Task: estimate the DFT (LDA) result for rhombohedral Mg₂Cd₃S₃Te₂ in R3m (remark: doubtful: the gap is so narrow that the bands may be crossed or inverted).
Answer: calculated smallest direct gap 0.022 eV

Q: What does DFT (LDA) give for monoclinic Sn₂Nb₂O₇ in C2/m?
A: The calculated smallest direct gap is 1.236 eV.

Q: What does DD-RSH-CAM give for SrCaMg4O6 in C2/m (+1% biaxial strain in the (001) plane)?
A: The calculated smallest direct gap is 6.455 eV.

Q: What does mBJ give for tetragonal K₄Cd₄As₂BiSb in I4mm (-1.2% (110) biaxial strain)?
A: The calculated smallest direct gap is 0.773 eV.

Task: estimate the hybrid DFT (HSE06) result for pyrochlore calcium pyrotantalate (uniaxial ε_[110] = +1%, ε_⊥ = 0).
Answer: calculated smallest direct gap 3.753 eV, E_strain 1.073 meV per atom and uniaxial stress (tension positive) 3.071 GPa

Task: estimate the hybrid DFT (HSE06) result for tetragonal platinum(IV) fluoride (PtF₄) in I4₁md (+1.5% axial strain in the [110] direction).
Answer: calculated smallest direct gap 3.393 eV

Task: estimate the DSH result for α-PbO2-type stannic oxide in Pbcn.
Answer: calculated smallest direct gap 4.011 eV and median optical transition energy 11.93 eV
Measurements on SnO2 (Pbcn) find a band gap of 3.74 eV (film, optical transmission).

Task: estimate the DFT (r2SCAN) result for trigonal Na₃BiAs₆Se₁₂ in P3̄.
Answer: calculated smallest direct gap 1.448 eV